TiMoCN [#156]
functional: WC
calculated band gap: 0.00 eV

Sr2TlAsI2 [#187]
functional: HSE06
calculated band gap: 0.71 eV

willemite-II Si3N4
functional: LDA
calculated band gap: 3.97 eV
observed: Si3N4 (amorphous): band gap 5.0 eV (approximate value)

LiAuSb [#93]
functional: LDA (VWN)
calculated band gap: 0.00 eV

ordered Sc0.75Al0.25N [#65]
functional: PBEsol
calculated band gap: 0.16 eV

paraelectric LiNbO3, +1.5% (0001) biaxial strain
functional: HSE06@PBE
calculated band gap: 4.39 eV
observed: unstrained LiNbO3 (R3c): band gap 4.19 eV (ultraviolet reflectivity)

RbVCrO6 [#74]
functional: vdW-DF-C09
calculated band gap: 0.75 eV

GaAlNSb [R3m]
functional: PBE
calculated band gap: 0.00 eV

In3NSb2 [#71], under 4.5 GPa
functional: WC
calculated band gap: 0.00 eV

ordered Si0.5Ge0.5C7 [#44], -1.5% (001) biaxial strain
functional: vdW-DF2
calculated band gap: 1.88 eV

ordered Si0.5Ge0.5 [#119]
functional: PBE
calculated band gap: 0.59 eV
observed: Si0.5Ge0.5 (alloy, amorphous): optical gap 1.45 eV (film, hydrogenated a-Si,Ge:H, about 50 at.% Ge, glow discharge, Tauc plot)

ordered In0.5GaAl0.5O3 [#8]
functional: PBE
calculated band gap: 1.68 eV

RuMoCN [P3m1]
functional: PBE+SOC
calculated band gap: 0.00 eV

TlGaBi2 [P3m1]
functional: PBEsol
calculated band gap: 0.00 eV

GdAlO3 [#167], +3% [1-100] uniaxial strain, lateral dimensions fixed
functional: PBE
remark: doubtful: the cells may differ in a second way, such as a distortion that only some of them made, so their differences needn't come from the stated change
calculated band gap: 2.88 eV
observed: unstrained GdAlO3 (Pnma): optical gap 7.08 eV (host exciton energy)

Gd2CuO4 [I4/mmm], -1.5% uniaxial strain along [110], other dimensions held
functional: PBEsol
calculated band gap: 0.00 eV
observed: unstrained Gd2CuO4 (I4/mmm): optical gap 1.36 eV

ordered Cd0.5Hg0.5S [#31]
functional: HSE06
calculated band gap: 0.81 eV

Ti4PdPt3Sn4 [#215], shear strain of +4.5% between the [110] and [001] directions
functional: HSE06
calculated band gap: 0.96 eV

Al3As2Sb [I-4m2]
functional: HSE06@PBE
calculated band gap: 1.82 eV

CsCl-type RuAl, +2% (111) biaxial strain
functional: rev-vdW-DF2
calculated band gap: 0.00 eV
observed: unstrained RuAl (Pm-3m): band gap 0 eV (metallic, no gap)

NiWO4 [P2/c]
functional: r2SCAN
calculated band gap: 1.65 eV
observed: band gap 2.97 eV (wolframite)

trigonal Te, +2.4% [1-100] uniaxial strain, lateral dimensions fixed
functional: LDA
remark: doubtful: the gap is so narrow that the bands may be crossed or inverted
calculated band gap: 0.07 eV
observed: unstrained Te (hexagonal, P3121): band gap 0.33 eV

In3P2As [P3m1], +1.5% biaxial strain in the (0001) plane, other dimensions held
functional: GW (G0W0 from PBE)
calculated band gap: 0.70 eV

GeSi2N4 [#160], uniaxial strain ∥ [1-100]: -2.4%
functional: GFN1-xTB (tight binding)
calculated band gap: 2.88 eV

ordered GaP0.25As0.75 [#156], under 6 GPa
functional: HSE06@PBE
calculated band gap: 1.55 eV
observed: GaP0.25As0.75 (alloy, F-43m): band gap 1.72 eV (film, photoluminescence)

ordered AlP0.25As0.75 [#25]
functional: PBEsol
calculated band gap: 1.19 eV

zhangpeishanite (BaFCl), +0.8% (001) biaxial strain
functional: HSE06@PBE
calculated band gap: 6.90 eV

Sc2O2Se [#139], under 3 GPa
functional: HSEsol
calculated band gap: 1.94 eV

RbLuAsI [#160], under 1 GPa
functional: PBE0@PBE
calculated band gap: 3.32 eV

BaClI [#216], with the lattice vectors of SrClI
functional: GW (G0W0 from PBE)
calculated band gap: 6.38 eV

W2MoSi6 [C222], +1.5% uniaxial strain along [100]
functional: HSE06
calculated band gap: 0.35 eV

Ge4SSe2Te [Pm]
functional: LDA
calculated band gap: 0.62 eV